Calculated properties

Q: What does r2SCAN+rVV10 give for the (11-20) surface of Ag2Ta4O11 (R-3c)?
A: The VBM depth below vacuum is 6.34 eV.

Q: What does r2SCAN+rVV10 give for a (0001)-oriented surface of rhombohedral B2O6SnZr (R-3)?
A: The VBM depth below vacuum is 5.58 eV.

Q: What does r2SCAN+rVV10 give for a (0001)-oriented surface of trigonal In2ScSe6Tl3 (P-3m1)?
A: The VBM depth below vacuum is 3.93 eV.

Task: estimate the r²SCAN result for the (201) surface of CuGa2O2(PO4) (C2).
Answer: VBM depth below vacuum 5.67 eV

Task: estimate the r2SCAN+rVV10 result for the (010) surface of GaAlN2 (Pmc21).
Answer: VBM depth below vacuum 6.04 eV

Q: What does r2SCAN+rVV10 give for the (110) surface of Cs2PdTe2 (Immm)?
A: The VBM depth below vacuum is 3.21 eV.

Task: estimate the r²SCAN result for a (11-2)-oriented surface of monoclinic N2O3Zr3 (C2/c).
Answer: VBM depth below vacuum 5.54 eV

Task: estimate the r2SCAN+U+rVV10 result for the (001) surface of Mn2Ti2F15 (P21).
Answer: VBM depth below vacuum 10.36 eV

Q: What does r2SCAN+rVV10 give for a (100)-oriented surface of orthorhombic O7PdS2 (Cmcm)?
A: The VBM depth below vacuum is 7.25 eV.

Q: What does r2SCAN+rVV10 give for the (001) surface of (CO2)2(SO3) (C2)?
A: The VBM depth below vacuum is 7.94 eV.

Q: What does r2SCAN+rVV10 give for a (010)-oriented surface of orthorhombic ClCuMgS9Zn8 (Pmc2_1)?
A: The VBM depth below vacuum is 4.51 eV.

Task: estimate the r²SCAN result for the (01-12) surface of Mg17V6O32 (R-3m).
Answer: VBM depth below vacuum 5.71 eV

Task: estimate the r²SCAN result for the (31-4) surface of Ca8As2S5 (C2/m).
Answer: VBM depth below vacuum 3.35 eV

Q: What does r²SCAN give for a (100)-oriented surface of herzenbergite (SSn)?
A: The VBM depth below vacuum is 4.98 eV.
Experimentally, it has an ionisation energy of 4.71 eV (single crystal, (100) face, XPS valence band edge and secondary electron cutoff).

Q: What does r2SCAN+rVV10 give for the (001) surface of HgAl2SnSe2S4 (P-4)?
A: The VBM depth below vacuum is 6.48 eV.

Task: estimate the r2SCAN+rVV10 result for a (010)-oriented surface of orthorhombic Al2Cu2SeTe3 (Pmn2_1).
Answer: VBM depth below vacuum 4.71 eV

Q: What does r²SCAN give for a (101)-oriented surface of tetragonal AgBiF4 (P4/mmm)?
A: The VBM depth below vacuum is 6.35 eV.

Task: estimate the r²SCAN result for a (100)-oriented surface of orthorhombic Al2O4Pb (Ama2).
Answer: VBM depth below vacuum 6.42 eV

Task: estimate the r2SCAN+rVV10 result for a (010)-oriented surface of monoclinic O6SU (P2_1/c).
Answer: VBM depth below vacuum 7.79 eV

Q: What does r2SCAN+rVV10 give for a (110)-oriented surface of tetragonal As2SiSr (I-42d)?
A: The VBM depth below vacuum is 4.13 eV.

Q: What does r²SCAN give for the (001) surface of KNaSbOF5 (P4212)?
A: The VBM depth below vacuum is 7.89 eV.

Task: estimate the r2SCAN+rVV10 result for a (100)-oriented surface of tetragonal CaPbS2 (I4_1/amd).
Answer: VBM depth below vacuum 4.61 eV

Q: What does r²SCAN give for a (10-11)-oriented surface of trigonal O6Pb2Po (P-31m)?
A: The VBM depth below vacuum is 6.72 eV.

Task: estimate the r²SCAN result for a (101)-oriented surface of orthorhombic As3K2 (Fddd).
Answer: VBM depth below vacuum 3.26 eV